{"formula": "C54-TiSi2", "xc": "LAK", "cell volume per atom [Å^3/atom]": 14, "experimental value": "volume 14.14 Å³/atom (diffraction)"}
{"formula": "MnP-type PdGe", "sg": "Pnma, no. 62", "xc": "OFR2", "cell volume per atom [Å^3/atom]": 16, "experimental value": "volume 15.75 Å³/atom (diffraction)"}
{"formula": "VHoO4", "sg": "I41/amd, no. 141", "xc": "vdW-DF2", "cell volume per atom [Å^3/atom]": 14, "experimental value": "volume 12.98 Å³/atom (diffraction)"}
{"formula": "In4P6S18", "sg": "P21/c, no. 14", "xc": "SCAN", "cell volume per atom [Å^3/atom]": 23, "experimental value": "volume 22.39 Å³/atom (diffraction)"}
{"formula": "FeGe2", "sg": "I4/mcm, no. 140", "xc": "revPBE", "cell volume per atom [Å^3/atom]": 15}
{"formula": "CrC6O6", "sg": "Pnma, no. 62", "xc": "BLYP", "remark": "it relaxed far from the starting structure", "cell volume per atom [Å^3/atom]": 53, "experimental value": "volume 15.90 Å³/atom (diffraction)"}
{"formula": "Ga2Na2GeS6", "sg": "Fdd2, no. 43", "xc": "MS2", "cell volume per atom [Å^3/atom]": 24, "experimental value": "volume 23.31 Å³/atom (293 K, diffraction)"}
{"formula": "alpha-BeH2", "sg": "Ibam", "xc": "r2SCAN+rVV10", "cell volume per atom [Å^3/atom]": 8, "experimental value": "volume 8.09 Å³/atom (diffraction)"}
{"formula": "AgVO8I2", "sg": "Pccn, no. 56", "xc": "r2SCAN+D4", "cell volume per atom [Å^3/atom]": 14}
{"formula": "A15 AlMo3", "xc": "BLYP", "cell volume per atom [Å^3/atom]": 16}
{"formula": "NbCsB2O6", "sg": "Pmn21, no. 31", "xc": "LDA", "cell volume per atom [Å^3/atom]": 14, "experimental value": "volume 14.58 Å³/atom (diffraction)"}
{"formula": "type-I clathrate Au3Ba4Ge20", "xc": "BEEF-vdW", "cell volume per atom [Å^3/atom]": 25, "experimental value": "volume 23.32 Å³/atom (diffraction)"}
{"formula": "2-MnP4", "sg": "P-1", "xc": "HSEsol", "cell volume per atom [Å^3/atom]": 14, "experimental value": "volume 14.61 Å³/atom (diffraction)"}
{"formula": "rock salt YN", "xc": "r2SCANh", "cell volume per atom [Å^3/atom]": 15, "experimental value": "volume 14.65 Å³/atom (diffraction)"}
{"formula": "MgCr2O4", "sg": "Cmcm", "xc": "vdW-DF2", "cell volume per atom [Å^3/atom]": 10, "experimental value": "MgCr2O4 (Fd-3m): volume 10.33 Å³/atom (diffraction)"}
{"formula": "antifluorite Li2Te", "sg": "Fm-3m, no. 225", "xc": "PET-OMat (a learned potential that was trained on PBE), at its own relaxed structure and not DFT's", "cell volume per atom [Å^3/atom]": 23, "experimental value": "volume 22.93 Å³/atom (diffraction)"}
{"formula": "Al3Pd2Sm", "sg": "P6/mmm, no. 191", "xc": "revPBE+D3", "cell volume per atom [Å^3/atom]": 17, "experimental value": "volume 17.76 Å³/atom (diffraction)"}
{"formula": "Na3Li(SO4)2·6H2O", "sg": "R3c, no. 161", "xc": "r2SCAN+rVV10", "cell volume per atom [Å^3/atom]": 9}
{"formula": "Pb3B3O10N", "sg": "Pnma, no. 62", "xc": "revPBE", "remark": "it relaxed far from the starting structure", "cell volume per atom [Å^3/atom]": 15, "experimental value": "volume 13.46 Å³/atom (293 K, diffraction)"}
{"formula": "orthorhombic GeS2", "sg": "Fdd2", "xc": "rev-vdW-DF2", "cell volume per atom [Å^3/atom]": 26, "experimental value": "volume 24.82 Å³/atom (diffraction)"}
{"formula": "PtCaO3", "sg": "Cmcm, no. 63", "xc": "LAK", "cell volume per atom [Å^3/atom]": 12, "experimental value": "volume 11.40 Å³/atom (diffraction)"}
{"formula": "Fe2BP3O12", "sg": "P63/m, no. 176", "xc": "rVV10", "cell volume per atom [Å^3/atom]": 12, "experimental value": "volume 11.49 Å³/atom (293 K, diffraction)"}
{"formula": "Li2MoO6Te", "sg": "P21/c, no. 14", "xc": "optB86b-vdW", "cell volume per atom [Å^3/atom]": 12, "experimental value": "volume 12.17 Å³/atom (293 K, diffraction)"}
{"formula": "Tl4Ta2S11", "sg": "P-1", "xc": "B3LYP", "cell volume per atom [Å^3/atom]": 31, "experimental value": "volume 25.74 Å³/atom (diffraction)"}
{"formula": "red lead (Pb3O4)", "xc": "BLYP", "cell volume per atom [Å^3/atom]": 21, "experimental value": "volume 18.20 Å³/atom (293 K, diffraction)"}
{"formula": "demicheleite-(I) (BiSI)", "xc": "revTPSS", "cell volume per atom [Å^3/atom]": 31, "experimental value": "volume 29.62 Å³/atom (diffraction)"}
{"formula": "AgIO3", "sg": "Pca21, no. 29", "xc": "PBE+D3", "cell volume per atom [Å^3/atom]": 16, "experimental value": "volume 15.94 Å³/atom (diffraction)"}
{"formula": "Lu5Sn3", "sg": "P63/mcm", "xc": "rev-vdW-DF2", "cell volume per atom [Å^3/atom]": 26}
{"formula": "EuKPSe4", "sg": "P21/m, no. 11", "xc": "B3LYP", "cell volume per atom [Å^3/atom]": 33, "experimental value": "volume 29.30 Å³/atom (173 K, diffraction)"}
{"formula": "SnCdTl2Se4", "sg": "I-42m, no. 121", "xc": "HSE06+D3", "cell volume per atom [Å^3/atom]": 27}
{"formula": "Bi2I4O13", "sg": "P212121, no. 19", "xc": "vdW-DF-cx", "cell volume per atom [Å^3/atom]": 15, "experimental value": "volume 15.62 Å³/atom (163 K, diffraction)"}
{"formula": "chalcopyrite ZnSiAs2", "sg": "I-42d", "xc": "PBE0", "cell volume per atom [Å^3/atom]": 22}